Simulation summary

Within hybrid DFT (HSE06), CsHTe (P2_1/m) is found to have a calculated smallest direct gap of 3.387 eV and a hole mass (harmonic mean over directions) of 0.850 m_e.
Within vdW-DF-C09, LaAgSeSO8 (P3m1) is found to have a calculated smallest direct gap of 2.895 eV.
Within DFT (PBEsol), As3GaIn6P4 (R3m) (remark: doubtful: the gap is so narrow that the bands may be crossed or inverted) is found to have a calculated smallest direct gap of 0.016 eV.
Pb3S2Te (Immm) was studied in hybrid DFT (HSE06), where its calculated smallest direct gap equals 0.721 eV.
Measurements on unstrained CFKO3Sr (P-6m2) find an optical gap of 6.36 eV (single crystal, UV transmission cut-off wavelength). Within HSE06@PBE, CFKO3Sr (P-6m2) (-3% (0001) biaxial strain) is found to have a calculated smallest direct gap of 6.092 eV.
Within r2SCANh, wolframite-type GaTaO4 (P2/c) (+3% biaxial strain in the (001) plane, other dimensions held) is found to have a calculated smallest direct gap of 4.984 eV.
Within DFT (PBEsol), Cl6GaSb (C2) is found to have a calculated smallest direct gap of 3.026 eV.
Within BEEF-vdW, Bi4Ni3PtTi3 (Cm) is found to have a calculated smallest direct gap of 0.768 eV.
Within HSE06+D3, C2H6N10S2 (P-1) is found to have a calculated smallest direct gap of 3.478 eV.
Within DFT (PBEsol), LiNbRuGe (F-43m) is found to have a calculated smallest direct gap of 1.388 eV.
AsS (C2/c) (at 6 gigapascals) was studied in HSE06+D3, where its calculated smallest direct gap equals 1.900 eV.
CdMg4O6Zn (C2) (+2% [010] uniaxial strain) was studied in GLLB-SC, where its calculated smallest direct gap equals 4.348 eV.
BaSbH (P1) (-1.5% biaxial strain in the (010) plane) was studied in DFT (r2SCAN), where its calculated smallest direct gap equals 0.670 eV.
Within AM05, LaNaO6Ti2 (P4/mmm) is found to have a calculated smallest direct gap of 2.154 eV.
Cl6CsHgSb (P312) was studied in GW (G0W0 from HSE06), where its calculated smallest direct gap equals 4.926 eV.
yavapaiite-type GeO8P2Sr (C2/m) (-2.4% (001) biaxial strain) was studied in hybrid DFT (HSE06), where its calculated smallest direct gap equals 6.873 eV and its median energy of the optical transitions equals 14.79 eV.
Within MVS, GeN8Si2Sn3 (Cm) (at 5 gigapascals) is found to have a calculated smallest direct gap of 2.126 eV.
CaO5Sn2 (C2/c) was studied in DFT (r2SCAN), where its calculated smallest direct gap equals 2.242 eV.
GePt2Se2Sn (P2_1) was studied in DFT (r2SCAN), where its calculated smallest direct gap equals 0.905 eV.
Within WC, Ag2BeF4 (I-42m) is found to have a calculated smallest direct gap of 1.385 eV.
Within M06-HF, KAl2TaO6 (R-3) is found to have a calculated smallest direct gap of 13.03 eV.
Within DFT (LDA), half-Heusler TiPtGe (F-43m) (+1.2% shear strain between [001] and [110]) is found to have a calculated smallest direct gap of 1.723 eV.
Within evGW@r2SCAN, Bi4SSeTe4 (P2/m) (-1.5% [010] uniaxial strain) is found to have a calculated smallest direct gap of 0.760 eV.
CF5NS2 (P-1) (at 6 gigapascals) was studied in sX-LDA, where its calculated smallest direct gap equals 4.094 eV.